MnFe2Co (Cmmm) (+4.5% biaxial strain in the (100) plane, other dimensions held) was studied in SCAN, where its density of states N(E) averaged over approximately EF ± 0.2 eV equals 0.793 states/eV per atom, its average electron speed at the Fermi level equals 3.476 10⁵ m/s, its DOS spin polarization near EF equals -42.70 % and its maximum spin magnetic moment on a single atom equals 3.077 Bohr magnetons.
bismuth(I) chloride (C2/m) was studied in LDA, where its cell volume per atom equals 29.1 A^3/atom.
Within PBEsol, In3NPAs (P3m1) is found to have a mass density of 5.667 g/cm^3, an average nearest-neighbor distance of 2.365 Å, a lattice parameter a of 3.977 Å, a unit-cell parameter c of 9.936 Å and an average distance from the In site to its first coordination shell of 2.427 Å.
TiTa2NbC4 (P2/m) (biaxial ε∥ = +1.5%, (001) plane) was studied in r²SCAN, where its cell volume per atom equals 11.2 A^3/atom.
HfV3Si8 (Amm2) (+0.75% uniaxial strain along [001]) was studied in PBEsol, where its lattice parameter a equals 7.126 Å, its cell parameter along the b axis equals 3.463 Å, its unit-cell parameter c equals 13.22 Å, its mass density equals 5.661 g/cm^3, its average nearest-neighbor distance equals 2.459 Å and its shortest Hf nearest-neighbour distance equals 2.633 Å.
BaSr2Sn3O9 (P4/mmm) (+3% biaxial strain in (001), no Poisson relaxation) was studied in MACE-MPA-0 (machine-learned potential), where its E(ε) − E(0) equals 24.12 meV per atom and its average in-plane stress (tensile positive) equals 8.370 GPa.
CaAgCoAs2 (I-4m2) (biaxial ε∥ = -1.5%, (001) plane) was studied in SevenNet-l3i5 (machine-learned potential), where its E(ε) − E(0) equals 2.136 meV per atom and its average in-plane stress (tensile positive) equals -1.223 GPa.
Ba3CrTaO7 (I4mm) was studied in PBE+U, where its cell volume per atom equals 15.1 A^3/atom.
AlBNAs (P-6m2) was studied in PBE+D3(BJ), where its ΔEf equals -0.17 eV/atom.
ordered W0.5Mo0.5SSe (Cm) (biaxial ε∥ = -0.75%, (100) plane) was studied in LDA, where its calculated Eg (direct) equals 1.446 eV. Experiment gives W0.5Mo0.5SSe (alloy, P63/mmc) an optical gap of 1.74 eV (nanostructure, UV-Vis absorbance).
VSiO4 (I41md) was studied in MACE-MPA-0 (machine-learned potential), where its lowest optical phonon frequency at Γ (imaginary shown as negative) equals 170.2 1/cm.
CuInI4 (R-3m) (biaxial ε∥ = -1.5%, (0001) plane) was studied in PBE+D3(BJ), where its cell volume per atom equals 31.0 A^3/atom.